Calculated properties

Formula	Symmetry	Case	Method	Result	measured
RbKSb2F8	C2	-	AM05	calculated E$_{g}$ (direct) 4.450 eV	-
CsLiMgTe$_{2}$	C2/m, #12	-	r2SCAN+rVV10	calculated E$_{g}$ (direct) 2.879 eV	-
Sr$_{3}$Sc$_{2}$O$_{5}$Te	P4/mmm, #123	-	M11-L	calculated E$_{g}$ (direct) 2.812 eV	-
K$_{2}$NaIrH$_{6}$	Fm-3m, #225	-	OFR2	calculated E$_{g}$ (direct) 2.679 eV	-
SrTa2O6	P4/mmm	-	GAM	calculated E$_{g}$ (direct) 2.773 eV	SrTa2O6 (orthorhombic, Pnma): band gap = 4.4 eV
Li4TeSeS4	C2/m	-	r2SCAN+D3(BJ)	calculated E$_{g}$ (direct) 1.677 eV	-
ZnAl$_{2}$SnAs$_{4}$	I-42m, #121	-	HSE06	calculated E$_{g}$ (direct) 1.607 eV	-
SrInGaSnO$_{6}$	R3, #146	-	DD-PBE0	calculated E$_{g}$ (direct) 4.149 eV	-
aluminum monotelluride	R-3m, #166	ε$_{biax}$ = -1.5% in the (0001) plane	HSE06+D3(BJ)	calculated E$_{g}$ (direct) 2.656 eV	-
davemaoite (calcium metasilicate)	Pm-3m, #221	-	GGA-PBEsol	calculated E$_{g}$ (direct) 5.008 eV	-
Ga$_{3}$BAs$_{4}$	R3m, #160	-	mTASK	calculated E$_{g}$ (direct) 0.571 eV	-
wurtzite beryllium sulfide	-	-	r2SCAN+rVV10	calculated E$_{g}$ (direct) 5.615 eV	-
Mg$_{2}$HfTiN$_{4}$	P2/m, #10	+1.5% [001] uniaxial strain, lateral dimensions fixed	HSE06	calculated E$_{g}$ (direct) 1.651 eV; elastic strain energy 3.357 meV/atom; σ (uniaxial, tension positive) 7.251 GPa	-
scandium niobate	C2/m, #12	-	DD-RSH-CAM	calculated E$_{g}$ (direct) 6.854 eV	ScNbO4 (P2/c): optical gap = 4.8 eV (from a fit with excitons, not a Tauc plot, at room temperature, by diffuse reflectance, on a powder)
YSeF	P63/mmc	-	GW (G0W0@r2SCAN)	calculated E$_{g}$ (direct) 3.209 eV	-
HfSiC$_{2}$	P3m1, #156	[0001] axis strained uniaxially by +1%	OFR2	calculated E$_{g}$ (direct) 1.278 eV	-
CsPbInCl$_{6}$	P312, #149	[11-20] axis strained uniaxially by -0.8%	r2SCAN+rVV10	calculated E$_{g}$ (direct) 4.066 eV	-
Hg$_{2}$Mg$_{2}$Se$_{3}$Te	P-4m2, #115	ε$_{biax}$ = +1.6% in the (100) plane	r2SCANh	calculated E$_{g}$ (direct) 0.936 eV	-
BaAl$_{2}$Se$_{2}$Te$_{2}$	Cccm, #66	[100] axis strained uniaxially by +1%	r²SCAN	calculated E$_{g}$ (direct) 2.930 eV	-
B$_{7}$NP$_{6}$	I-4m2, #119	[001] axis strained uniaxially by -2.4%	B3PW91	calculated E$_{g}$ (direct) 1.713 eV	-
RbHS	P21/m	+0.75% biaxial strain in the (010) plane	PBEsol+SOC	calculated E$_{g}$ (direct) 2.960 eV	-
Mg$_{2}$CdZnO$_{4}$	P4mm, #99	-	HSE06	calculated E$_{g}$ (direct) 3.644 eV	-
CdZnSc$_{4}$O$_{8}$	F-43m, #216	same cell size and shape as CdZnIn$_{4}$O$_{8}$	CAM-B3LYP	calculated E$_{g}$ (direct) 7.573 eV	-
PdP$_{2}$O$_{6}$	Pmna, #53	[100] axis strained uniaxially by +1.5%	r2SCANh	calculated E$_{g}$ (direct) 3.294 eV	-